Formula & Space group & Method & Result & observed \\
\hline
copper aluminum ditelluride & No. 122 & r²SCAN & fixed-lattice el-ph contribution to dE_g/dT at 300 K -0.34 meV/K; constant-volume zero-point band-gap renormalisation -42 meV; electron-phonon renormalization of the band gap at 300 K (fixed lattice) -119 meV & - \\
Ca$_2$SeS & No. 166 & r²SCAN & dE_g/dT due to thermal expansion at 300 K 0.11 meV/K; zero-point lattice expansion (ZPLE) contribution to the band gap ZPR 16 meV; thermal expansion (TE) correction to the static-lattice bandgap at 300 K 38 meV & - \\
orthorhombic lithium thioindate & - & r²SCAN & fixed-lattice el-ph contribution to dE_g/dT at 300 K -0.78 meV/K; constant-volume zero-point band-gap renormalisation -169 meV; electron-phonon renormalization of the band gap at 300 K (fixed lattice) -331 meV & - \\
CuAu-I ordered InGaAs$_2$ & - & r²SCAN & dE_g/dT due to thermal expansion at 300 K -0.13 meV/K; zero-point lattice expansion (ZPLE) contribution to the band gap ZPR -24 meV; thermal expansion (TE) correction to the static-lattice bandgap at 300 K -49 meV & - \\
beta-Si3N4 & P63/m & r²SCAN & bandgap temperature coefficient dE_g/dT at 300 K -0.31 meV/K; zero-point renormalization of the band gap -431 meV; band gap renormalization at 300 K -471 meV; ΔE$_g$ (0 K → 300 K) -40 meV; average ion-clamped dielectric constant 4.00 & electronic permittivity = 4 \\
chalcopyrite silver aluminium selenide & - & r²SCAN & dE_g/dT due to thermal expansion at 300 K -0.07 meV/K; zero-point lattice expansion (ZPLE) contribution to the band gap ZPR -16 meV; thermal expansion (TE) correction to the static-lattice bandgap at 300 K -26 meV & - \\
β-GaAlO$_3$ & - & r²SCAN & fixed-lattice el-ph contribution to dE_g/dT at 300 K -0.57 meV/K; constant-volume zero-point band-gap renormalisation -579 meV; electron-phonon renormalization of the band gap at 300 K (fixed lattice) -660 meV & - \\
silicon triboride & No. 74 & r²SCAN & fixed-lattice el-ph contribution to dE_g/dT at 300 K -0.24 meV/K; constant-volume zero-point band-gap renormalisation -190 meV; electron-phonon renormalization of the band gap at 300 K (fixed lattice) -222 meV & - \\